Computed values

1. NbSbO4 [C2/c]: DFT-r2SCAN atomic volume 13.2 Å3/atom; vs experiment: NbSbO4 (Pna21): volume 13.47 Å³/atom (diffraction)
2. Pd3AuS4(011) [Pmmm], slab: large: DFT-r2SCAN O adsorption energy (r2SCAN) 1.45 eV